Crystal  Symmetry  Case  Theory  Remark  Result  measured
CuKS(001) surface  Pnma  film thickness 15.5 Å  PBEsol  -  surface energy 0.34 J/m²  -
A15 SnTa₃  -  lutetium-on-tin substitution (Lu(Sn)), 1 in every 8 substituted  HISS  -  near-Fermi-level density of states (DOS, window half-width ≈ 0.4 eV) 0.682 states/eV per atom  -
AgCuGa2TeSe3  P1  -  SevenNet-0 (machine-learned potential)  -  atomic volume 25.6 Å3/atom  -
Sn₃TaSe₈  P3̄m1  neutral selenium antisite on the tin site (Se(Sn)) (site 2 of 2), vs. pure elements, 36 atoms/cell  vdW-DF-C09  doubtful: it includes the strain energy of another functional's geometry  E_form 1.51 eV  -
Cd2HgZnS4  Pmm2  neutral Cd vacancy, 32-atom cell  HSE06  -  calculated max. energy gap near EF 1.812 eV; calculated electronic gap between occupied and empty levels 0.000 eV  -
KScS2  R-3m  (11-20) surface, 5.7 Å film  HSE06  -  mean distance to the closest neighbouring atom 2.649 Å; slab thickness between the outermost nuclei 4.632 Å; shortest interatomic distance 2.412 Å  -
Fe13Co3  P4/mmm  -  r2SCAN  -  near-Fermi-level density of states (DOS, window half-width ≈ 0.4 eV) 0.551 states/eV per atom; spin polarization ratio near the Fermi energy -48.66 %; maximum local spin moment 2.836 μB  -
InPd₂Pu₂  P4/mbm  -  r2SCAN  not the ground state; doubtful: it includes the strain energy of another functional's geometry  heat of formation -0.69 eV atom⁻¹  -
ScCuIn  P-62m  (10-10) surface, 12.7 Å film  vdW-DF2  -  vacuum work function 4.04 eV  -
Ga₃PSb₂  Pmm2  tellurium-on-antimony substitution (Te(Sb)) (site 3 of 3), 1 in every 8 substituted  HSE06  doubtful  energy of substitution 0.40 eV  -
lanthanum diselenide  C2/m  arsenic-on-selenium substitution (As(Se)) (next to 4 La and 1 Se), 1 in every 16 substituted  PBEsol+D3(BJ)  doubtful: the moment doesn't fit the electron count, so bands are partly filled on this k-mesh  calculated max. energy gap near EF 0.886 eV; calculated electronic gap between occupied and empty levels 0.000 eV  LaSe2 (P21/c): band gap 1.06 eV (film, optical transmission)
Sr4Sn3Ge  Pmm2  -  BEEF-vdW  -  near-Fermi-level density of states (DOS, window half-width ≈ 0.4 eV) 0.449 states/eV per atom  -